DFT results

Within PBE+D3(BJ), a nanosheet of monoclinic ordered Sb2Se1.5Te1.5 in Pm (2 layers thick) is found to have an energy of cleavage of 0.44 J m⁻².
the tetragonal Y2ScInN4(110) surface in P4mm (slab thickness = 11.9 Å) was studied in PET-OMat-S (machine-learned potential), where its surface energy γ equals 0.83 J m⁻².
Within MACE-MPA-0 (machine-learned potential), rhombohedral ordered Al0.5In1.5O3 in R3 is found to have a C44 of 71.91 GPa, a largest normal-mode wavenumber at the simulation cell's Brillouin-zone center of 606.7 cm⁻¹, a Poisson's ratio ν_H in the Hill approximation of 0.301, a longitudinal wave speed c_L in a polycrystal of 6.383 km/s, a transverse sound velocity v_t of the polycrystalline aggregate of 3.403 km/s and an elastic Debye temperature θ_D of 495.8 K.
The (100) surface of CuAlH4 in Cmmm (5.9 Å film) was studied in PBE, where its film thickness (nucleus to nucleus) equals 5.737 angstrom and its smallest interatomic separation equals 1.656 angstrom.
the C54 titanium digermanide(010) surface (slab thickness = 8.5 Å) was studied in r2SCAN+rVV10 (remark: doubtful: it includes the strain energy of another functional's geometry), where its surface energy γ equals 1.58 J m⁻².
A neutral Nb vacancy in YNbO4 in P21 (24-atom cell, from the pure elements) was studied in PBE, where its E_form equals 14.34 eV.
Within PBEsol, the (111) surface of L12 Au3Ni in Pm-3m (6.9 Å film) is found to have a work function Φ of 5.33 eV.
the A-type yttrium(III) oxide(0001) surface in P-3m1 (slab thickness = 17.4 Å) was studied in optB88-vdW, where its CBM depth below vacuum equals 2.11 eV. Experiment gives Y2O3 (Ia-3) an electron affinity of 1.84 eV.
Within PBEsol, a nanosheet of Mg3Br5Cl is found to have an average in-plane Young's modulus of the sheet of 34.08 N/m.
A nanosheet of trigonal GeBrI in P3m1 (1 layer thick) was studied in LDA (remark: doubtful), where its CBM depth below vacuum equals 3.84 eV.
A neutral indium vacancy (V(In)) (10-fold site) in tetragonal InTe (indium(II) telluride) in I4/mcm (32-atom supercell, In-rich conditions) was studied in LDA, where its E_form equals 0.32 eV.
Within PW91, the α-copper indium selenide(110) surface (slab thickness = 6.2 Å) is found to have a VBM depth below vacuum of 5.20 eV. Experimentally, CuInSe2 (I-42d) has an ionisation energy of 5.65 eV (single crystal, (011) face, photoelectron spectroscopy).
Within vdW-DF-cx, a neutral carbon vacancy (V(C)) in rhombohedral graphite (carbon) (32-atom simulation cell, -0.75% equibiaxial strain parallel to (0001)) (remark: doubtful: the moment doesn't fit the electron count, so bands are partly filled on this k-mesh) is found to have a cell spin magnetic moment of 0.523 Bohr magnetons and a maximum site-projected spin moment of 0.150 Bohr magnetons.
Within GLLB-SC, the trigonal Ga2AlP3(11-20) surface in P3m1 (slab thickness = 7.7 Å) is found to have a calculated smallest direct gap of 2.680 eV.
Within r2SCAN, the (001) surface of Ir2Co3 in Immm (12.9 Å film) (remark: doubtful: it includes the strain energy of another functional's geometry) is found to have a surface energy γ of 2.71 J m⁻².
the triclinic Na2LiNi3O6(001) surface in P-1 (slab thickness = 12.4 Å) was studied in PBEsol, where its net magnetization equals 0.25 Bohr magnetons per atom.